Simulation summary

| crystal | space group | case | lab value | method | remark | atomic volume [Å³/atom] |
|---|---|---|---|---|---|---|
| CdClI | P2<sub>1</sub>/m | +1.2% axial strain in the [001] direction | - | HSE06+D3 | - | 32.7 |
| ordered LiBa<sub>0.5</sub>Sr<sub>0.25</sub>Ca<sub>0.25</sub>P | C2/m | +0.75% axial strain in the [100] direction | - | hybrid DFT (HSE06) | - | 22.9 |
| alpha2-trititanium aluminide | - | - | volume 16.72 Å³/atom (300 K, diffraction) | DFT (PBEsol) | - | 16.1 |
| Ba<sub>2</sub>PtCuSb<sub>2</sub> | P-6m2 | -3% equibiaxial strain in (0001) | - | MACE-MPA-0 (machine-learned potential) | - | 28.8 |
| HgS (mercury sulfide) | P3m1 | - | HgS (F-43m): volume 25.05 Å³/atom (diffraction) | DFT (r2SCAN) | - | 26.1 |
| carbon dioxide-I | - | P = 4 GPa | CO2 (Pa-3) at ambient pressure: volume 14.82 Å³/atom (150 K, diffraction) | r²SCAN+D4 | - | 11.3 |
| Cu2SrSnSe4 | I-42m | at 4 GPa | - | DFT (PBEsol) | - | 22.1 |
| 6R-tantalum diselenide | - | - | TaSe2 (P63/mmc): volume 21.67 Å³/atom (diffraction) | rVV10 | - | 22.7 |
| Cs4CuAuAs2 | C2/m | - | - | PET-OMAD-S (machine-learned potential) | - | 33.9 |
| Li<sub>2</sub>SnF<sub>6</sub> (lithium hexafluorostannate) | P-31m | - | - | PET-OMat-S+D3(BJ) (machine-learned potential) | - | 10.9 |
| BaSbSe<sub>2</sub>F | P2<sub>1</sub>/c | - | BaSbSe2F (P-1): volume 26.88 Å³/atom (293 K, diffraction) | rVV10 | - | 28.2 |
| Ag<sub>12</sub>NiIn<sub>3</sub> | P4/mmm | - | - | DFT (r2SCAN) | - | 17.7 |
| Zr<sub>2</sub>TiCo<sub>2</sub>Si<sub>3</sub> | Cmc2<sub>1</sub> | -1% equibiaxial strain in (001) | - | DFT (r2SCAN) | - | 14.6 |
| Lu<sub>3</sub>As<sub>2</sub>Se | P-3m1 | - | - | SevenNet-l3i5 (machine-learned potential) | - | 23.2 |
| LuAuP<sub>2</sub> | P4/nmm | - | - | MACE-MPA-0 (machine-learned potential) | - | 18.0 |
| V<sub>6</sub>CrRu | Cmmm | P = 5 GPa | - | DFT (r2SCAN) | - | 12.7 |
| Cs<sub>4</sub>Ag<sub>2</sub>PBi | Amm2 | - | - | hybrid DFT (HSE06) | - | 40.6 |
| CrCu<sub>2</sub>ZnN | P4/mmm | - | - | SevenNet-0 (machine-learned potential) | - | 11.8 |
| ordered GaSe<sub>0.5</sub>S<sub>0.5</sub> | R3m | ordered, space group R3m, 33% unlike pairs | - | rev-vdW-DF2 | - | 23.4 |
| Mg<sub>3</sub>CuO<sub>4</sub> | Cmmm | - | - | MACE-MPA-0 (machine-learned potential) | - | 9.7 |
| Ca<sub>4</sub>Cu<sub>8</sub>PbGeAs<sub>6</sub> | I-42m | - | - | hybrid DFT (HSE06) | - | 18.5 |
| Mn<sub>2</sub>IrO<sub>4</sub> | Imma | ordered, space group Imma, 62% unlike pairs | - | DFT (r2SCAN) | not the ground state | 11.5 |
| Ti<sub>3</sub>InN | Pm-3m | -1.2% equibiaxial strain in (111) | - | PET-OMat-S+D3(BJ) (machine-learned potential) | - | 14.1 |
| Au<sub>5</sub>Zn<sub>3</sub> | P4/mmm | P = 20 GPa | - | hybrid DFT (HSE06) | - | 14.6 |